Calculated properties

CoMn₂O₆ in P4₂/mnm
functional: r²SCAN
density: 5.46 g/cm³
energy above competing phases: 22 meV/atom
cohesive energy: 4.82 eV/atom

FeMoO₇V in P1̄
functional: PBE
largest atomic moment: 3.70 μB
magnetisation: 0.00 T
lead of parallel spins over the best other order: -34 meV per magnetic atom
experimental value: ordered moment = 4 μB (for Fe, at 4 K, by neutron diffraction)